1. GeSi3 [Cmcm], -2.25% biaxial strain in the (001) plane, other dimensions held: DFT-HSE06 computed smallest direct gap 0.921 eV
2. titanium dioxide-II, uniaxial strain ε = +1.2% along [010]: HISS computed smallest direct gap 4.982 eV; vs measured: unstrained TiO2 (anatase, I41/amd): smallest direct gap 3.5 eV
3. rhombohedral Ga$_{4}$AlP$_{3}$As$_{2}$ [R3m]: DD-r²SCANH computed smallest direct gap 2.167 eV
4. tetragonal AlB$_{2}$P$_{2}$As [I$\bar{4}$m2]: evGW0@r²SCAN computed smallest direct gap 1.676 eV
5. monoclinic CdCu$_{2}$GeTeSe$_{3}$ [Cm]: DFT-HSE06 computed smallest direct gap 0.813 eV, hole mass (harmonic mean over directions) 0.236 m_e
6. rhombohedral GaAl$_{6}$P$_{4}$As$_{3}$ [R3m], (11$\bar{2}$0) in-plane biaxial strain of +2%: r²SCANh computed smallest direct gap 2.354 eV
7. rocksalt lead sulfide, uniaxial strain ε = +0.5% along [110]: optB88-vdW computed smallest direct gap 0.584 eV; vs measured: unstrained PbS (rocksalt, Fm-3m): smallest direct gap 0.41 eV (300 K)
8. rhombohedral InGaN$_{2}$ [R$\bar{3}$m], P = 1.5 GPa: LAK computed smallest direct gap 1.528 eV; vs measured: In0.5Ga0.5N (alloy, wurtzite, P63mc): band gap 1.75 eV (film, 295 K, optical absorption)